Computed values

## Ga₂BN₃ (space group Imm2), P = 7.5 GPa
evGW@r²SCAN results
theoretical bandgap: 4.42 eV

## HoTeH (space group P-6m2)
GGA-PBEsol results
remark: not the ground state
ρ: 8.773 g/cm³
⟨d_NN⟩: 2.533 angstrom
cell length a: 3.913 angstrom
lattice parameter c: 4.189 angstrom
average distance from the Te site to its 12 nearest neighbors: 3.081 angstrom
lab value: a = 3.981 Å

## tetragonal TlInTe2 (space group I4/mcm), -3% biaxial strain in the (100) plane, other dimensions held
PET-OMat-S (machine-learned potential) results
energy relative to the unstrained structure: 9.620 meV per atom
half-trace of the in-plane stress tensor (compression negative): -1.622 GPa

## Lu₂SSe₂ (space group Imm2)
PBEsol+D3(BJ) results
remark: doubtful: it includes the strain energy of another functional's geometry
E − E(Immm ordering): 4.728 meV per atom

## Ti₄CoNi₃ (space group Cm), Cm chemical order, 25% hetero-pairs
r²SCAN+rVV10 results
electronic DOS in a window of about ±0.4 eV centered on the Fermi energy: 0.715 states/eV per atom
E − E(Cm order, 50% unlike pairs): -6.320 meV per atom

## Cu₂CdGeSe₂Te₂ (space group C2), -2.4% equibiaxial strain in (010)
MACE-MPA-0 (machine-learned potential) results
V/N: 26.3 Å³/atom

## carbon ditelluride (space group P4₂/mnm)
HSE12s results
conduction-band effective mass: 0.59 m_0

## ordered Hf₀.₅Ti₀.₅Cr₂ (space group Pmma), -4.5% uniaxial strain parallel to [100]
r2SCAN meta-GGA results
electronic DOS in a window of about ±0.4 eV centered on the Fermi energy: 0.638 states/eV per atom
energy relative to the unstrained structure: 18.09 meV per atom
σ (uniaxial, tension positive): -8.921 GPa

## In₂NiAu₃Sn₃ (space group P3m1)
HSE06 hybrid DFT results
remark: doubtful: it includes the strain energy of another functional's geometry
E_f: -0.06 eV atom⁻¹

## Sc₂MnGa (space group P4/mmm)
r²SCAN+SOC results
electronic DOS in a window of about ±0.2 eV centered on the Fermi energy: 0.798 states/eV per atom
largest on-site spin moment: 3.788 μB
magnitude of the largest atomic orbital magnetic moment: 0.006 μB

## MgTiCl₆ (space group R3̄)
HSE06 hybrid DFT results
E_f: -1.70 eV atom⁻¹

## C₅H₅N₃Te (space group P1̄)
DFT-LDA results
remark: doubtful
hole effective mass m_h* harmonically averaged over directions: 2.624 m_0

## TaW₂Mo₅ (space group P4/mmm)
DFT-LDA results
electronic DOS in a window of about ±0.4 eV centered on the Fermi energy: 0.500 states/eV per atom

## Pd₅Ni₇ (space group Cmmm)
r2SCAN meta-GGA results
K_0: 179 GPa

## IrNi7 (space group Fm-3m)
PBEsol+DMFT results
remark: doubtful: differences from other cells or methods may come from unequal k-meshes, smearings or other settings
maximum long-time d-shell magnetic moment in the paramagnetic phase: 0.450 μB
quasiparticle mass enhancement factor m*/m_b: 1.936

## Ba₇Y₃O₂ (space group Cmmm)
SCAN+rVV10 results
remark: doubtful: it includes the strain energy of another functional's geometry
E_f: -0.69 eV atom⁻¹

## WTiMo₂S₈ (space group Imm2), +2.4% uniaxial strain parallel to [001]
GFN1-xTB (tight binding) results
electronic DOS in a window of about ±0.4 eV centered on the Fermi energy: 0.320 states/eV per atom

## Fe₂PtNi₉ (space group Cmmm)
EAM (force field) results
K_0: 179 GPa

## ordered Cs₂Zn₀.₅Cd₀.₅SbH (space group Pm), +1% uniaxial strain parallel to [001]
HSE06 hybrid DFT results
cell length a: 7.885 angstrom
length of lattice vector b: 4.677 angstrom
lattice parameter c: 11.06 angstrom
ρ: 4.140 g/cm³
⟨d_NN⟩: 2.599 angstrom
minimum first-shell distance around Cd: 1.868 angstrom

## Cd₃Zn₃SSe₅ (space group Cm)
GGA-PBEsol results
hole effective mass m_h* harmonically averaged over directions: 0.233 m_0

## Mg₂HfGeO₆ (space group R3), +2.4% uniaxial strain parallel to [0001]
HSE06 hybrid DFT results
theoretical minimum direct band gap: 5.885 eV
hole effective mass m_h* harmonically averaged over directions: 1.478 m_0
energy relative to the unstrained structure: 4.047 meV per atom
σ (uniaxial, tension positive): 5.412 GPa

## Sr₃In₂O₄Te₂ (space group R3̄m), P = 4.5 GPa
HSE06+D3(BJ) results
remark: doubtful: it relaxed to a cell whose proportions differ from the given one's by over 8%
V/N: 18.2 Å³/atom

## InGa₂NAsP (space group Pm)
r²SCAN+rVV10 results
theoretical bandgap: 0.00 eV

## TlHgNO₃Cl₂ (space group P6₃/mmc)
SevenNet-l3i5 (machine-learned potential) results
K_0: 12 GPa